TcCl3 (R-3m): theory against experiment

### Volume
| source | value | notes |
|---|---|---|
| r2SCAN+rVV10 | 24.98 Å³/atom | calculated |
| lab | 24.70 Å³/atom | 140 K, diffraction |

### Lattice constant a
| source | value | notes |
|---|---|---|
| r2SCAN+rVV10 | 10.15 Å | calculated |
| r2SCAN+D3(BJ) | 10.16 Å | calculated |
| lab | 10.104 Å | 140 K, diffraction |

### Lattice constant c
| source | value | notes |
|---|---|---|
| r2SCAN+D3(BJ) | 20.47 Å | calculated |
| lab | 20.12 Å | 140 K, diffraction |